DFT results

Task: estimate the OFR2 result for a neutral Fe-on-Ni antisite defect in Sr2FeNiO6 in Fm-3m, no. 225 (supercell size: 40 atoms).
Answer: largest single-site spin moment (m_max) 2.699 μB

Q: What does r2SCAN give for a substitutional Fe impurity at the Cu site in cubic perovskite KCuF3 (1/7 substitution)?
A: The largest single-site spin moment (m_max) is 4.109 μB.

Q: What does r2SCAN give for the (11-20) face of ScVO3 in R-3, no. 148 (10.3 Å thick film)?
A: The largest single-site spin moment (m_max) is 1.839 μB.

Task: estimate the optB88-vdW+U result for MnBi2S4 in I41/amd.
Answer: largest single-site spin moment (m_max) 4.410 μB

Task: estimate the HSE06 result for NaLi2CrO4 in I-42m, no. 121.
Answer: largest single-site spin moment (m_max) 0.862 μB

Q: What does optPBE-vdW give for CuSiO3 in P2_1/m, no. 11 (remark: not the ground state)?
A: The largest single-site spin moment (m_max) is 0.642 μB.

Task: estimate the r²SCAN+D3(BJ)-ATM result for the (110) surface of LiBa2RuO6 in Fm-3m (5.6 Å film).
Answer: largest single-site spin moment (m_max) 0.507 μB

Q: What does PBEsol+U+SOC give for Ba2UMnO6 in Fm-3m, no. 225 (remark: doubtful: the moment doesn't fit the electron count, so bands are partly filled on this k-mesh)?
A: The largest single-site spin moment (m_max) is 3.685 μB and the maximum absolute site-resolved orbital moment m_orb is 0.891 μB.

Q: What does r2SCAN give for the (010) surface of La2ScTiO6 in P21/c (8.5 Å film)?
A: The largest single-site spin moment (m_max) is 0.655 μB.

Task: estimate the HSE06 result for HfZrMoO6 in Cm, no. 8.
Answer: largest single-site spin moment (m_max) 1.784 μB

Q: What does PBEsol give for the (11-20) surface of RbErO2 in R-3m (6.9 Å film)?
A: The largest single-site spin moment (m_max) is 2.851 μB.

Q: What does PBEsol give for the (0001) face of MgCoO3 in R-3, no. 148 (18.0 Å thick film)?
A: The largest single-site spin moment (m_max) is 0.746 μB.

Q: What does r²SCAN+rVV10 give for the (110) face of Hf3Mn2Pd in P4/mmm, no. 123 (9.0 Å thick film) (remark: doubtful: the cells may differ in a second way, such as a distortion that only some of them made, so their differences needn't come from the stated change)?
A: The largest single-site spin moment (m_max) is 3.482 μB.

Q: What does SCAN+rVV10 give for Sr2RuAlO6 in Fm-3m, no. 225 (remark: not the ground state)?
A: The largest single-site spin moment (m_max) is 1.923 μB.

Task: estimate the HISS result for a substitutional Zn impurity at the Ni site in CoFeNiO4 in Imma, no. 74 (1/4 substitution).
Answer: largest single-site spin moment (m_max) 4.028 μB

Q: What does HSE06 give for Li4MgCdCo2N4 in Pm, no. 6 (remark: not the ground state)?
A: The largest single-site spin moment (m_max) is 2.530 μB.

Task: estimate the mBEEF result for a substitutional Re impurity at the Cu site in chalcopyrite CuBS2 (dopant: Re, 10%) (remark: doubtful: differences from other cells or methods may come from unequal k-meshes, smearings or other settings).
Answer: largest single-site spin moment (m_max) 1.184 μB

Task: estimate the r2SCAN result for a substitutional Co impurity at the Fe site (site 2 of 2) in Fe2TlSnO6 in R3, no. 146 (1/8 substitution).
Answer: largest single-site spin moment (m_max) 3.890 μB

Task: estimate the HSE06 result for the (100) face of Cs2MnF2Cl4 in I4/mmm, no. 139 (3.4 Å thick film).
Answer: largest single-site spin moment (m_max) 2.837 μB

Task: estimate the r2SCAN result for the (010) face of Mn2ZrWO8 in Cmmm, no. 65 (3.5 Å thick film) (remark: not the ground state).
Answer: largest single-site spin moment (m_max) 3.438 μB

Q: What does r²SCAN+rVV10 give for calcite-type FeBO3 in R-3c?
A: The largest single-site spin moment (m_max) is 3.932 μB.
Experimentally, FeBO3 (R-3c) has an ordered moment of 4.7 μB (for Fe, 77 K).

Q: What does HSE06 give for the (001) face of V2MnPd8 in C2/m, no. 12 (11.7 Å thick film)?
A: The largest single-site spin moment (m_max) is 4.475 μB.

Q: What does PBEsol give for BaVS2O8 in R-3, no. 148?
A: The largest single-site spin moment (m_max) is 2.365 μB.

Task: estimate the vdW-DF2 result for the (001) face of sanguite (KCuCl3) in P2_1/c, no. 14 (8.6 Å thick film) (remark: not the ground state).
Answer: largest single-site spin moment (m_max) 0.178 μB

Q: What does r²SCAN+rVV10 give for CsNiF3 in R3m, no. 160?
A: The largest single-site spin moment (m_max) is 1.738 μB.
In experiments on CsNiF3 (P63/mmc), the ordered moment is 2.26 μB (for Ni, neutron diffraction).

Q: What does HSE06 give for a substitutional Ga impurity at the Cd site (site 1 of 2) in MgCd3Te4 in I-42m, no. 121 (1/12 substitution)?
A: The largest single-site spin moment (m_max) is 0.207 μB.

Q: What does r2SCAN give for MnBiS2Br in C2/m, no. 12 (remark: not the ground state)?
A: The largest single-site spin moment (m_max) is 4.546 μB.

Q: What does PBEsol give for a substitutional Re impurity at the Ge site in scheelite-type ZrGeO4 (1/8 substitution) (remark: doubtful: two programs disagree under PBEsol)?
A: The largest single-site spin moment (m_max) is 0.469 μB.

Task: estimate the HSE06 result for the (101) face of Cu2CoBr4 in I-42m, no. 121 (9.9 Å thick film).
Answer: largest single-site spin moment (m_max) 2.645 μB

Task: estimate the mBEEF result for a substitutional Cr impurity at the Cu site in delafossite LaCuO2 (1/8 substitution) (remark: doubtful: differences from other cells or methods may come from unequal k-meshes, smearings or other settings).
Answer: largest single-site spin moment (m_max) 4.124 μB

Q: What does HSE06 give for Pb2FeNbO6 in Fm-3m, no. 225?
A: The largest single-site spin moment (m_max) is 4.239 μB.
In experiments on PbFe0.5Nb0.5O3 (alloy, rhombohedral perovskite, R3), the ordered moment is 2.55 μB (polycrystal, for Fe, 4.2 K, neutron diffraction).

Task: estimate the LDA result for Li3IrO4 in P-1, no. 2.
Answer: largest single-site spin moment (m_max) 0.912 μB